Simulation summary

Task: estimate the BLYP result for a (110) thin film of NiZn (thickness of about 8 Å, with substitution of the outermost Zn by Mn).
Answer: work function φ 3.93 eV

Experiment gives PtS2 (P-3m1) a volume of 18.26 Å³/atom (diffraction).
Task: estimate the SevenNet-0 (machine-learned potential) result for PtS₂ (Pnnm) (remark: doubtful: it relaxed to a cell whose proportions differ from the given one's by over 8%).
Answer: volume 17.6 Å³/atom

Task: estimate the PBEsol result for a (101̄0)-oriented surface of TaNbN₂ (P3̄m1) (7.5 Å thick film).
Answer: surface energy 2.42 J/m^2

Q: What does HSE06@PBE give for Li₈SiGeO₈ (Amm2)?
A: The calculated band-gap energy is 6.28 eV.

Q: What does LDA give for In₂GaP₃ (Imm2)?
A: The formation enthalpy is -0.27 eV per atom.

Q: What does PET-OMAD-S (machine-learned potential) give for InTaS2Se2 (P21/c)?
A: The formation enthalpy is -0.52 eV per atom.

Task: estimate the PBE+D3(BJ) result for a sheet of AgP2BiSe6 (R-3) (1 layer).
Answer: cleaving energy 0.36 J/m^2

Task: estimate the optB88-vdW result for a (010)-oriented surface of TiIrSi₂ (Pmc2₁) (9.3 Å thick film).
Answer: density of states within about 0.2 eV of the Fermi energy 0.691 states/eV per atom

Q: What does PET-OMAD-S (machine-learned potential) give for YScInN₃ (P3m1)?
A: The volume is 12.6 Å³/atom.

When AlAs (F-43m) is measured, the ionisation energy is 6 eV.
Q: What does HSE06 give for a (110)-oriented surface of AlAs (8.0 Å thick film)?
A: The valence band maximum below the vacuum level is 5.85 eV.

Task: estimate the LAK result for a neutral W vacancy defect in WMo₂Ge₆ (C222) (36-atom host supercell).
Answer: calculated energy separation between the highest filled and lowest empty states 0.000 eV

Q: What does r2SCAN give for GaIn₂P₂As (Cm)?
A: The conduction-band effective mass is 0.07 m_0.